r2SCAN+rVV10 predicts that orthorhombic ZnTiN2 (Pmc2_1) has an energy of formation of -1.1 eV/atom.
r2SCAN predicts that Y6CdTcSi8O28 (P1) (remark: the magnetic order is undecided) has a largest atomic moment of 1.71 μB, a magnetisation of 0.06 T and a lead of parallel spins over the best other order of 0.0 meV per magnetic atom.
r2SCAN+rVV10 predicts that orthorhombic KSi25P5 (Imm2) has a share of the equilibrium shape on its main form of face of 73 %.
r2SCAN gives Sr15B4N14 (P4) a volume of 19 Å³/atom.
r2SCAN+U gives rhombohedral MgAl2TiO6 (R3) a volume of 9 Å³/atom.
DD-RSH-CAM with spin-orbit coupling predicts that tetragonal ordered In0.25Ga0.25Al0.5Sb (I-42m) has a computed band gap of 1.2 eV.
HSE06 gives Ga3AsS3 (Pmn21) a computed least direct gap of 2.00 eV and a computed band gap with spin-orbit coupling of 1.99 eV.
r2SCAN+rVV10 predicts that cubic CsSrBr3 (Pm-3m) has an energy of formation of -2.3 eV/atom.
Experimentally, SnO2 (P42/mnm) has an ionisation energy of 7.9 eV. r2SCAN gives orthorhombic SnO2(210) surface (Pbca) an ionization energy of 7.6 eV.
r2SCAN gives Li5CoN3 (Imm2) a net moment of 0.0 μB/atom.
r2SCAN, for its lowest face predicts that hexagonal Cs2Ni3C14Te4 (P6/m) has a surface energy of 0.05 J/m² and a work function of 3.27 eV.
r2SCAN predicts that tetragonal W9Tc11Zn3Si37 (P4mm) has a bulk modulus of 224 GPa.
Experimentally, Si3N4 (P63/m) has a bulk modulus of 270 GPa (equation of state). r2SCAN gives beta-Si3N4 a bulk modulus of 255 GPa.
r2SCAN+rVV10 gives Hg2Cd6ZnTe3Se6 (Imm2) a volume of 30 Å³/atom.
HSE06, as a correction to r2SCAN+rVV10 gives trigonal CaRu2O6(0001) surface (P-31m) (remark: about 0.4 eV less on a face of like energy) an ionisation energy by HSE06 of 7.70 eV and an electron affinity by HSE06 at the most stable face of 5.35 eV.
r2SCAN gives orthorhombic ordered CuNiTe2.5Se0.5 (Pmmn) an energy of formation of -0.1 eV/atom.
r2SCAN+U predicts that Ga3CrO6 (P21/m) has a volume of 11 Å³/atom.
r2SCAN+rVV10 gives the (100) surface of Ba2InSb2F (P42/mcm) (remark: may be polar) a surface energy of 0.7 J/m2.
r2SCAN predicts that tetragonal TlGa2AlAs4 (I-4) has an energy of formation of -0.4 eV/atom.
r2SCAN predicts that trigonal MgTi2CN2 (P-3m1) has a volume of 10 Å³/atom.
r2SCAN+rVV10 gives Cs4HgBr3 (P4/mmm) a bulk modulus of 15 GPa.
r2SCAN+rVV10 gives orthorhombic GaTi2VO8 (Cmce) a density of 4.68 g/cm³, an energy above competing phases of 20 meV/atom and a cohesive energy of 6.24 eV/atom.
r2SCAN gives BaPa3N3Te (P4/nmm) (no spin) an energy of formation of -1.5 eV/atom.
PBEsol predicts that monoclinic Co16CP15 (Cm) has a bulk modulus of 219 GPa.
r2SCAN gives orthorhombic Sr3Bi2O (Pbam) a computed band gap of 0.0 eV.
r2SCAN+rVV10 predicts that orthorhombic CsOsO4 (Pbcn) (remark: with spin-orbit coupling) has an energy above competing phases of 31 meV/atom.
r2SCAN gives cubic Ba4Sr5B6N12(100) surface (P-43m) (remark: perhaps lowered by a distortion) a surface energy of 0.9 J/m2.
HSE06 gives Sc3InO6 (Pcca) a computed band gap of 4.9 eV.
r2SCAN gives tetragonal La2EuO2 (I4/mmm) a volume of 31 Å³/atom.
HSE06 predicts that monoclinic Cu2BeSiTeS3 (Pc) has an energy of formation of -0.6 eV/atom.
r2SCAN predicts that OsRh2Ir2Pt (P4mm) has a density of 19.02 g/cm³, an energy above competing phases of 28 meV/atom, a cohesive energy of 6.50 eV/atom and a states at Fermi level of 1.12 per eV per atom.
r2SCAN predicts that tetragonal ordered BeSn0.5Si0.5As2(211) surface (I-4) (remark: may be polar) has a surface energy of 1.0 J/m2.